Calculated properties

MoPt2Ni (No. 123) was studied in HSE12s (remark: doubtful; without LO-TO splitting), where its highest-frequency Γ mode without LO–TO splitting equals 233 cm^-1.
AlSb3Nb4O16 (No. 1) was studied in r2SCAN (remark: doubtful: two programs disagree under PBEsol), where its c equals 8.691 Å.
Within r2SCAN+rVV10, CaV2Ga4 (No. 139) is found to have a near-Fermi-level density of states (DOS, window half-width ≈ 0.2 eV) of 0.584 states/eV per atom.
Within HSE06, Ca4MgTe2S3 (Imm2) is found to have a calculated bandgap of 2.58 eV.
Within vdW-DF-cx, Co2PtPdSi2 (No. 99) (ε_[110] = +0.75%, uniaxial) is found to have a calculated bandgap of 0.00 eV.
ordered Ba0.5Sr0.5In2O4 (No. 6) was studied in PBEsol, where its formation energy per atom equals -1.98 eV/atom.
BaLiCuSi (No. 160) was studied in r2SCAN, where its electrical resistivity at 300 K equals 37.9 μΩ·cm.
B2 ruthenium aluminide (No. 221) (ε_[111] = -3%, uniaxial) was studied in HSE06, where its mean atomic volume equals 12.9 A^3/atom. As measured, unstrained RuAl (Pm-3m) has a volume of 13.39 Å³/atom (diffraction).
RbNa2SbO4 (No. 121) (+3% isotropic strain within the (001) plane) was studied in PBEsol, where its E_strain equals 7.314 meV atom⁻¹ and its direction-averaged in-plane stress σ_ip (positive for tension) equals 2.367 GPa.
Within PET-OMat-S (machine-learned potential), SrMg5 (No. 191) (remark: without LO-TO splitting) is found to have a highest-frequency Γ mode without LO–TO splitting of 284 cm^-1.
Within PBEsol, Ba3Ti2S6 (No. 139) (+1% isotropic strain within the (001) plane) is found to have a calculated bandgap of 0.00 eV.
magnesium aluminate spinel (No. 227) (-3% isotropic strain within the (110) plane) was studied in rigid-ion Morse (force field), where its mean atomic volume equals 9.1 A^3/atom. In the lab, unstrained MgAl2O4 (Fd-3m) shows a volume of 9.42 Å³/atom (diffraction).
V2Nb5 (No. 166) was studied in PBEsol, where its lowest zone-centre optic mode frequency (negative when imaginary) equals 104.5 cm^-1.
Within MACE-MPA-0 (machine-learned potential), Ta4Nb4MnFe (No. 65) (ε_[010] = +2.4%, uniaxial) is found to have a mean atomic volume of 16.9 A^3/atom.
TaGa (No. 63) was studied in WC, where its near-Fermi-level density of states (DOS, window half-width ≈ 0.2 eV) equals 0.224 states/eV per atom and its mean magnitude of the group velocity on the Fermi surface equals 5.148 10⁵ m/s.
Pb3GeSe4 (P4/mmm) was studied in r2SCAN, where its formation energy per atom equals -0.50 eV/atom.
YZn6Sb (P4/mmm) (on the lattice of YPd6Sb) was studied in optPBE-vdW, where its near-Fermi-level density of states (DOS, window half-width ≈ 0.2 eV) equals 0.456 states/eV per atom.
Mg6ZrO8 (No. 225) was studied in PET-OMAD-S+D3(BJ) (machine-learned potential), where its mean atomic volume equals 10.3 A^3/atom.
Within HSE06+D3, ordered HgBr1.5I0.5 (No. 8) (P = 0.5 GPa) is found to have a lowest zone-centre optic mode frequency (negative when imaginary) of 12.18 cm^-1.
Within PBEsol, LuCo2BGe (No. 107) is found to have a (ρλ)_ab of 16.36 10⁻¹⁶ Ω m², a product of resistivity and electron mean free path along the c direction of 6.906 10⁻¹⁶ Ω m², a Poisson's ratio (Hill) of 0.233, a polycrystalline longitudinal sound velocity of 5.566 km s⁻¹, a transverse sound velocity v_t of the polycrystalline aggregate of 3.285 km s⁻¹ and a θ_D^el of 466.5 K.
Ti4CN (No. 119) was studied in r2SCAN, where its 300 K lattice-scattering resistivity in the basal plane equals 27.92 μΩ·cm, its phonon-limited electrical resistivity ρ_c at 300 K equals 30.52 μΩ·cm, its electron-phonon interaction constant lambda equals 0.320 and its electronic mean free path ℓ at 300 K equals 5.436 nm.
dipotassium ditelluride (No. 194) was studied in Hartree-Fock, where its lowest zone-centre optic mode frequency (negative when imaginary) equals 26.14 cm^-1.
LaInZnSn (No. 47) was studied in HISS+SOC, where its near-Fermi-level density of states (DOS, window half-width ≈ 0.2 eV) equals 0.393 states/eV per atom.
Within r2SCAN, TiMoPt6 (No. 123) is found to have a formation energy per atom of -0.51 eV/atom.